Calculated properties

When the (100) facet of ordered Al0.5Ga0.5N (P-4m2) (14.1 Å thick film) is calculated with PBE0, the computed min. direct gap is 4.251 eV.
When the (11-20) facet of bismuth arsenide (BiAs) (R3m) (4.2 Å thick film) is calculated with GGA-PBE (remark: doubtful: the gap is so narrow that the bands may be crossed or inverted), the computed min. direct gap is 0.514 eV.
We ran PBE0@PBE on Rb4PtPdC4 (P-3m1) and found that its computed min. direct gap is 3.035 eV.
We ran GGA-PBEsol on Li2HOI (Pnma) and found that its computed min. direct gap is 4.363 eV.
When a film, in (11-20) orientation, of ordered Cd0.5Hg0.5S (around 8 angstroms thick, outermost sulfur swapped out for selenium) is calculated with revPBE, the computed min. direct gap is 1.399 eV.
We ran r²SCAN on the (10-10) facet of gallium nitride (GaN) (11.0 Å thick film) and found that its computed min. direct gap is 1.971 eV. Measurements on bulk GaN (P63mc) find a band gap of 3.36 eV (300 K, direct).
We ran HSE06@PBE on zirconium molybdate (ZrMo2O8) (P-3m1) and found that its computed min. direct gap is 5.021 eV.
We ran HSE06@PBE on Mg2Be4P3N (Cm) and found that its computed min. direct gap is 1.255 eV.
When the (110) facet of 3C-aluminum nitride (10.9 Å thick film) is calculated with SCAN, the computed min. direct gap is 3.253 eV. When AlN (F-43m) is measured, the smallest direct gap is 5.93 eV (film, spectroscopic ellipsometry).
When the (001) facet of WSBr (F-43m) (10.1 Å thick film) is calculated with HSE06@PBE, the computed min. direct gap is 1.511 eV.
We ran GGA-PBEsol on the (11-20) facet of Sc2OSSe (P63mc) (3.6 Å thick film) and found that its computed min. direct gap is 1.936 eV.
We ran DFT-LDA on a nanosheet of alpha-tin monoxide (P4/nmm) (thickness of 2 layers) and found that its computed min. direct gap is 2.137 eV. When bulk SnO (P4/nmm) is measured, the smallest direct gap is 2.27 eV.
When the (110) facet of SnHfO4 (I41md) (7.3 Å thick film) is calculated with PBE0@PBE, the computed min. direct gap is 4.773 eV.
We ran r²SCAN on ordered Sn0.5Ge0.5N (Ima2) and found that its computed min. direct gap is 1.653 eV.
When the (010) facet of potassium cadmium trichloride (KCdCl3) (Pnma) (4.1 Å thick film) is calculated with GGA-PBE, the computed min. direct gap is 4.205 eV.
When rutile magnesium fluoride (P42/mnm) is calculated with HSE06@PBE, the computed min. direct gap is 9.457 eV. Experiment gives it an optical gap of 11.8 eV (single crystal).
We ran HSE06@PBE on the (11-20) facet of ordered ZnSe0.5Te0.5 (P3m1) (4.1 Å thick film) and found that its computed min. direct gap is 3.685 eV. Experiment gives bulk ZnSe0.5Te0.5 (alloy, F-43m) a band gap of 2.3 eV.
When a nanosheet of ordered GaSe0.5S0.5 (P63mc) (thickness of 2 layers) is calculated with HSE06@PBE, the computed min. direct gap is 2.669 eV.
We ran HSE06@PBE on the (10-10) surface of 4H-SiC (P63mc) (8.0 Å film, hydrogen-capped) and found that its computed min. direct gap is 3.766 eV. Experimentally, bulk SiC (3C, F-43m) has a smallest direct gap of 6.0 eV (298 K).
When the (110) facet of tin monosulfide (SnS) (Pnma) (9.4 Å thick film) is calculated with HSE06@PBE, the computed min. direct gap is 1.155 eV. Experimentally, bulk SnS (orthorhombic puckered-layer (Pmcn), Pnma) has a smallest direct gap of 1.28 eV (300 K, polarized reflection/transmission).
We ran PBE0@PBE on the (001) facet of ordered Mg0.5Zn0.5O (I41/amd) (4.3 Å thick film) and found that its computed min. direct gap is 4.956 eV. In the lab, Mg0.5Zn0.5O (alloy, P63mc) shows a band gap of 4.5 eV (film).
When a nanosheet of Sb2SeTe2 (R-3m) (1L) is calculated with DFT-LDA, the computed min. direct gap is 0.856 eV. Experiment gives bulk Sb2SeTe2 (alloy, R-3m) a band gap of 0.42 eV (98 K, FTIR).
We ran PBE0@PBE on the (11-20) facet of alpha-alane (9.0 Å thick film) and found that its computed min. direct gap is 4.078 eV. Experiment gives bulk AlH3 (R-3c) an optical gap of 3.72 eV (powder, UV-vis diffuse reflectance absorption edge).
We ran HSE06@PBE on a sheet of CdSnCl4 (C2/m) (1 layer) and found that its computed min. direct gap is 4.396 eV.